| Crystal | Space group | System | Method | Remark | Result | experimental value |
|---|---|---|---|---|---|---|
| open-framework Si (Si24) | - | +1.6% uniaxial strain parallel to [010] | spline MEAM (force field) | - | energy relative to the unstrained cell 1.486 meV/atom; uniaxial stress, positive in tension 1.177 GPa | - |
| rhombohedral ordered Sc0.5Al0.5N | R-3m | at 8 GPa | DFT-PBEsol | without LO-TO splitting | top optical phonon 708 cm⁻¹ | - |
| trigonal TiSi3C4 | P3m1 | - | DFT-r2SCAN | - | volume 11.0 Å³ per atom | - |
| TiTa3Si2 | Fmm2 | - | DFT-r2SCAN | - | volume 15.8 Å³ per atom | - |
| VTa2B2 | P4/mbm | - | r2SCAN-L | - | theoretical band gap 0.00 eV | - |
| tetragonal WP | I4_1md | - | rSCAN | - | theoretical band gap 0.00 eV | WP (Pnma): band gap = 0 eV (a metal, no gap) |
| trigonal SrMgIn2Zn2 | P-3m1 | - | optB88-vdW | - | energy of formation -0.27 eV per atom | - |
| trigonal In4N2PSb | P3m1 | - | MS1 | - | energy of formation 0.22 eV per atom | - |
| KIn4I5 | I4/m | - | DFT (LDA) | - | theoretical band gap 1.60 eV | - |
| monoclinic Fr2Tl2I3Br | Pm | -1% uniaxial strain parallel to [001] | DFT-PBEsol | without LO-TO splitting | top optical phonon 73 cm⁻¹ | - |
| MgCdSnS3 | P3m1 | -0.5% biaxial strain in the (11-20) plane | DFT-PBEsol | without LO-TO splitting | top optical phonon 291 cm⁻¹ | - |
| La2Ni | I4/mcm | - | PET-OMat-S (machine-learned potential) | - | volume 26.6 Å³ per atom | - |
| Ba2Pb2P2O | I4/mmm | - | GAM | without LO-TO splitting | top optical phonon 189 cm⁻¹ | - |
| monoclinic GeO2 | C2/m | - | DFT-PBEsol | - | volume 9.9 Å³ per atom | GeO2 (P42/mnm): volume = 9.20 Å³/atom (diffraction) |
| cubic InB3N4 | P-43m | at 3 GPa | DFT-HSE06 | - | theoretical smallest direct gap 4.658 eV | - |
| hexagonal TaZr3C2N2 | P-6m2 | at the lattice parameters of TaNb3C2N2 | SCAN | - | density of states within about 0.2 eV of the Fermi level 0.341 states/eV per atom | - |